{"formula": "fcc Ti", "xc": "PBE", "C44 [GPa]": 58.62}
{"formula": "MoP2", "sg": "C2/m", "case": "-1% uniaxial strain along [010]", "xc": "MACE-MPA-0 (machine-learned potential)", "strain energy per atom [meV atom⁻¹]": 1.079, "σ (uniaxial, tension positive) [GPa]": -2.318}
{"formula": "Mg₂SnO₄", "sg": "Pbam, No. 55", "xc": "MACE-MPA-0 (machine-learned potential)", "cell volume per atom [A^3/atom]": 11.5}
{"formula": "HfMoN₂", "sg": "P6̄m2, No. 187", "xc": "PET-OMat-S (machine-learned potential)", "remark": "without LO-TO splitting", "highest Γ-point phonon frequency [cm^-1]": 600}
{"formula": "CsRbIn₂Cl₆", "sg": "F4̄3m, No. 216", "xc": "LAK", "calculated energy gap [eV]": 1.94}
{"formula": "PbSnCdSe₃", "sg": "I4mm, No. 107", "case": "at 8 gigapascals", "xc": "LDA", "DOS within ~0.2 eV of E_F [states/eV per atom]": 0.099}
{"formula": "Zn₄Te₃S", "sg": "P4̄3m, No. 215", "case": "-0.8% equibiaxial strain in (001)", "xc": "PBE", "calculated energy gap [eV]": 1.13}
{"formula": "AuBr", "sg": "Fm3̄m, No. 225", "expt.": "AuBr (I41/amd): volume 27.85 Å³/atom (diffraction)", "xc": "PBEsol", "remark": "doubtful", "cell volume per atom [A^3/atom]": 22.6}
{"formula": "GaTaCl8", "sg": "P2", "xc": "PBE+D3(BJ)", "remark": "doubtful", "⟨d⟩ from the Ga site to its 4 NNs [Å]": 2.241}
{"formula": "BaSrCuO₃", "sg": "Imm2, No. 44", "xc": "PBEsol", "unit-cell parameter a [Å]": 3.661, "unit-cell parameter b [Å]": 4.028, "c-axis lattice parameter [Å]": 12.74, "ρ_calc [g/cc]": 5.946, "mean nearest-neighbour distance [Å]": 2.150}
{"formula": "MnP-type PdGe", "sg": "Pnma, No. 62", "xc": "PBE", "E_f [eV per atom]": -0.46}
{"formula": "WSSe", "case": "ultrathin sheet, uniaxially strained by +1.5% along a shortest lattice vector, transverse dimensions unchanged", "xc": "Stillinger-Weber (force field)", "strain energy per atom [meV atom⁻¹]": 2.616, "2D uniaxial stress σ (positive in tension) [N/m]": 1.846}
{"formula": "GeSi₃O₈", "sg": "C2/m, No. 12", "case": "-1.6% equibiaxial strain in (001)", "xc": "HSE06@PBE", "calculated energy gap [eV]": 6.27}
{"formula": "CdHgTe₂", "sg": "P3m1, No. 156", "xc": "r2SCAN+D3(BJ)", "C33 [GPa]": 73.24, "C44 [GPa]": 11.09, "Poisson's ratio ν_H in the Hill approximation": 0.356, "longitudinal wave velocity of the polycrystalline aggregate [km s⁻¹]": 2.975, "transverse sound velocity v_t of the polycrystalline aggregate [km s⁻¹]": 1.407, "Debye temperature derived from elastic moduli [K]": 144.5}
{"formula": "TaV₄Si₃", "sg": "I4/mcm, No. 140", "xc": "rev-vdW-DF2", "DOS within ~0.4 eV of E_F [states/eV per atom]": 0.768}
{"formula": "Sb₂Se₂Te", "case": "ultrathin sheet, strained +1.6% along both in-plane axes", "xc": "LDA", "remark": "doubtful", "E_vac − E_CBM [eV]": 5.21}